compound, space group, case, method, remark, result, lab value
Ba2LaRuO6, "P-1, triclinic", at 16 GPa, B3PW91, not the ground state, largest local magnetic moment (spin contribution) 2.105 μ_B, "Ba2LaRuO6 (P-1) at ambient pressure: ordered moment = 1.96 μB (powder, for Ru, neutron diffraction)"
K2TeS2, "Cmc2_1, orthorhombic", -, r²SCAN, without LO-TO splitting, highest phonon wavenumber at q = 0 (without LO–TO splitting) 339 cm^-1, -
Ba3HfZr2O9, "P-3m1, trigonal", -, revPBE0, -, calculated band gap 5.65 eV, -
Sr2Ag2MgO2Se2, "I4/mmm, tetragonal", -, PBEsol, -, ΘD (elastic) 332.6 K, -
ordered Ga0.25Al0.75P0.5Sb0.5, "P-4m2, tetragonal", -, PBEsol, -, bulk modulus B0 68 GPa, -
Ti3VC2Ge2, "P3m1, trigonal", -, MS1, -, cell volume per atom 12.9 Å3/atom, -
Cu7Al, "P-6m2, hexagonal", -, r²SCAN, -, calculated band gap 0.00 eV, -
ordered MgTe0.75Se0.25, "P6_3mc, hexagonal", -, evGW@r2SCAN, -, calculated band gap 3.87 eV, -
ordered BaSb1.5As0.5Bi, "P1, triclinic", -, PBEsol, -, cell volume per atom 33.8 Å3/atom, -
AgAl5, "Pmmm, orthorhombic", -, PBEsol, -, cell volume per atom 16.3 Å3/atom, -
Fe3Ga, "Immm, orthorhombic", -, r²SCAN, -, average DOS within approximately ±0.2 eV of the Fermi level 0.480 states/eV per atom; Fermi velocity averaged over the Fermi surface 4.683 10⁵ m/s; spin polarization ratio near the Fermi energy -35.42 %; largest local magnetic moment (spin contribution) 2.732 μ_B, Fe3Ga (Fm-3m): ordered moment = 2.5 μB (for Fe)
Pb2SiGe5, Cm, -, PBEsol, -, cell volume per atom 26.5 Å3/atom, -
Pt5Ga, "Cmmm, orthorhombic", -, HSE12s, -, calculated band gap 0.00 eV, -
LiIrS2, P63/mmc, -, PBEsol, -, lowest ω_opt(Γ) (< 0 if imaginary) -56.58 cm^-1, -
ordered PbSi0.25Ge0.75, "R3m, rhombohedral", -, r²SCAN, -, cell volume per atom 30.1 Å3/atom, -
lithium silicofluoride (Li2SiF6), "P-31m, trigonal", -, PBEsol, doubtful, harmonic mean of the directional hole effective masses 6.343 m0, -
Ga5AlP4As2, P3m1, -, PET-OMat-S (machine-learned potential), -, formation energy per atom -0.26 eV atom⁻¹, -
Ru3Ir, "P6_3/mmc, hexagonal", -, OFR2, -, average DOS within approximately ±0.2 eV of the Fermi level 0.864 states/eV per atom, -
ordered AlP0.75As0.25, "P-4m2, tetragonal", -, PET-OMat-S (machine-learned potential), -, G_Hill 45.01 GPa; VRH-averaged elastic modulus E 113.3 GPa; elastic constant C11 146.9 GPa; elastic constant C12 30.87 GPa; elastic constant C13 57.75 GPa; elastic constant C33 119.0 GPa, -
ordered ScIn0.5Ga0.5O3, "P-3m1, trigonal", -, r²SCAN, -, CBM effective mass 0.31 m0, -
Ga2PSb, R3m, +2.4% biaxial strain in the (0001) plane, r²SCAN, -, lattice parameter a 4.200 Å; cell parameter along the c axis 39.81 Å; mass density 4.787 g/cm³; average distance from each atom to its closest neighbor 2.473 Å; shortest bond length from Sb to its first coordination sphere 2.604 Å; longest center-to-vertex distance in the Sb coordination polyhedron 2.658 Å, -
TiCo4Ag3, "I4/mmm, tetragonal", -, PBEsol, doubtful, mass density 9.479 g/cm³; average distance from each atom to its closest neighbor 2.622 Å; lattice parameter a 3.761 Å; cell parameter along the c axis 15.04 Å; Ag-site bond length averaged over the 8 nearest neighbours 2.651 Å, -
ZrTeHBr, "R3m, rhombohedral", -, DD-RSH-CAM, -, "calculated direct gap Eg,dir 2.543 eV", -
YAlSi, "Cmcm, orthorhombic", -, PET-OMat-S (machine-learned potential), -, formation energy per atom -0.46 eV atom⁻¹, -